layered hexagonal (held flat) AlN with Gd on 16.7% of the cation sites, stress-free, one quasi-random Al40Gd8N48 cell; r2SCAN+rVV10 (remark: not checked against measurements); lattice constant a: 3.417 Å; lattice constant c: 4.387 Å
polar orthorhombic (Pca21) Hf0.5Zr0.5O2 with Ti on 12.5% of the cation sites, film orientation (001), +2% biaxial strain, Hf14Zr14Ti4O64 simulation cell, one quasi-random structure; LDA (remark: not checked against measurements); lattice constant a: 5.275 Å; lattice constant b: 5.052 Å; lattice constant c: 4.934 Å
Sc-doped layered hexagonal GaN (8.33% of cation sites, layers held flat), cell and ions relaxed to zero stress, single Ga44Sc4N48 SQS cell; r2SCAN+rVV10; lattice constant a: 3.339 Å; lattice constant c: 4.655 Å
Ruddlesden-Popper phase Sr5Ti4O13, (001) film clamped to the lattice of SrMoO3, space group Cmc21, the ideal Ruddlesden-Popper cell's axes a ≤ b; LDA (remark: not checked against measurements); lattice constant a: 3.919 Å; lattice constant b: 3.919 Å; lattice constant c: 34.999 Å; volume per formula unit: 268.78 Å³; mean bond angle at the anions that join octahedra: 171.5 degrees
MoRhP [Pnma], axes b < a < c; r2SCAN; lattice constant a: 5.948 Å; lattice constant b: 3.918 Å; lattice constant c: 6.978 Å
Ca-substituted polar orthorhombic HfO2 with Ca on 9.38% of cation sites and 4.69% of the O sites vacant to compensate it, cell and ions relaxed to zero stress, single Hf29Ca3O61 SQS cell; r2SCAN+rVV10 (remark: not checked against measurements; the polar phase is strongly distorted; a more distorted form of the stress-free polar phase is lower); lattice constant a: 5.195 Å; lattice constant b: 5.059 Å; lattice constant c: 5.100 Å
CeO2 [Fm-3m], isostructural with calcium fluoride; RPBE; lattice constant a: 5.509 Å [measured: a = 5.411 Å (fluorite, powder, after six TPR/OSC redox cycles, XRD)]
layered hexagonal (held flat) AlN with B on 4.17% of the cation sites, clamped to the wurtzite phase's (0001) plane at +2% biaxial strain, one quasi-random Al46B2N48 cell; PBEsol (remark: not checked against measurements); lattice constant a: 3.153 Å; lattice constant c: 4.366 Å
perovskite SrTiO3 with 4 Zr for Ti in 8 formula units, one quasi-random cell, stress-free, space group Cc, pseudocubic axes a ≤ b ≤ c; r2SCAN+rVV10 (remark: not checked against measurements); lattice constant a: 3.983 Å; lattice constant b: 4.018 Å; lattice constant c: 4.018 Å; volume per formula unit: 64.32 Å³; mean bond angle at the anions that join octahedra: 163.0 degrees; largest deviation of a cell angle from 90°: 0.1 degrees
wurtzite-type AlN with calcium substituted on 8.33% and titanium on 8.33% of the cation sites, film orientation (0001), -3% biaxial strain, Al40Ca4Ti4N48 simulation cell, one quasi-random structure; r2SCAN (remark: not checked against measurements); lattice constant a: 3.088 Å; lattice constant c: 5.138 Å
rock salt-type AlN:Gd (8.33% of cations), cell and ions relaxed to zero stress, single Al44Gd4N48 SQS cell; r2SCAN+rVV10 (remark: not checked against measurements); lattice constant a: 4.148 Å
Ga-doped wurtzite Al0.75Sc0.25N with Ga on 50% of cation sites, cell and ions relaxed to zero stress, single Ga24Sc12Al12N48 SQS cell; r2SCAN; lattice constant a: 3.254 Å; lattice constant c: 5.152 Å
polar orthorhombic (Pca21) Hf0.5Zr0.5O2 with Eu on 18.8% of the cation sites and compensating vacancies on 4.69% of the O sites, stress-free, one quasi-random Hf13Zr13Eu6O61 cell; r2SCAN (remark: not checked against measurements; the polar phase is strongly distorted; a more distorted form of the stress-free polar phase is lower); lattice constant a: 5.278 Å; lattice constant b: 5.158 Å; lattice constant c: 5.171 Å
polar orthorhombic (Pca21) Hf0.5Zr0.5O2 with La on 12.5% of the cation sites, Ge on 6.25% of the cation sites and compensating vacancies on 3.12% of the O sites, stress-free, one quasi-random Hf13Zr13La4Ge2O62 cell; HSE06 (remark: not checked against measurements; the polar phase is strongly distorted); lattice constant a: 5.291 Å; lattice constant b: 5.137 Å; lattice constant c: 5.161 Å
D022 Al3Ta [I4/mmm], Al3Ti-type structure; r2SCAN; lattice constant a: 3.8353 Å; lattice constant c: 8.5044 Å [measured: a = 3.85 Å (TiAl3 type (DO22))]
Sc-doped layered hexagonal AlN (50% of cation sites, layers held flat), epitaxial constraint: wurtzite-phase (0001), biaxial strain +2%, single quasirandom configuration, Al24Sc24N48; r2SCAN (remark: not checked against measurements); lattice constant a: 3.444 Å; lattice constant c: 4.410 Å
Y-doped wurtzite GaN with Y on 33.3% of cation sites, film orientation (0001), -1% biaxial strain, Ga32Y16N48 simulation cell, one quasi-random structure; LDA (remark: not checked against measurements); lattice constant a: 3.333 Å; lattice constant c: 5.304 Å
wurtzite-type AlN with gallium substituted on 12.5% and gadolinium on 12.5% of the cation sites, cell and ions relaxed to zero stress, single Al36Ga6Gd6N48 SQS cell; HSE06 (remark: not checked against measurements); lattice constant a: 3.207 Å; lattice constant c: 5.106 Å
RuAl [Pm-3m], under a constant hydrostatic pressure of 4 GPa; r2SCAN; lattice constant a: 2.964 Å [measured: RuAl (Pm-3m) at ambient pressure: a = 2.992 Å (quoted from Fleischer et al.)]
Al3Sc [Pm-3m], L12 structure; RPBE; lattice constant a: 4.136 Å [measured: a = 4.106 Å (L12)]
wurtzite Al0.67Sc0.33N with Ga on 8.33% of the cation sites, (0001) film at +2% biaxial strain, one quasi-random Al28Sc16Ga4N48 cell; PBEsol (remark: not checked against measurements); lattice constant a: 3.337 Å; lattice constant c: 4.853 Å
rutile TiO2 with 1 Sn for Ti in 8 formula units, (001) film at +2% biaxial strain, space group P-1, the ideal rutile cell's axes a ≤ b; LDA (remark: not checked against measurements); lattice constant a: 4.669 Å; lattice constant b: 4.669 Å; lattice constant c: 2.919 Å; volume per formula unit: 31.81 Å³; largest deviation of a cell angle from 90°: 0.1 degrees
Mg-doped layered hexagonal ZnO (50% of cation sites, layers held flat), epitaxial constraint: wurtzite-phase (0001), biaxial strain -1%, single quasirandom configuration, Zn24Mg24O48; r2SCAN+rVV10 (remark: not checked against measurements); lattice constant a: 3.215 Å; lattice constant c: 4.650 Å
Y-doped layered hexagonal Al0.75Sc0.25N (16.7% of cation sites, layers held flat), epitaxial constraint: wurtzite-phase (0001), biaxial strain -2%, single quasirandom configuration, Al28Sc12Y8N48; r2SCAN (remark: not checked against measurements); lattice constant a: 3.287 Å; lattice constant c: 4.791 Å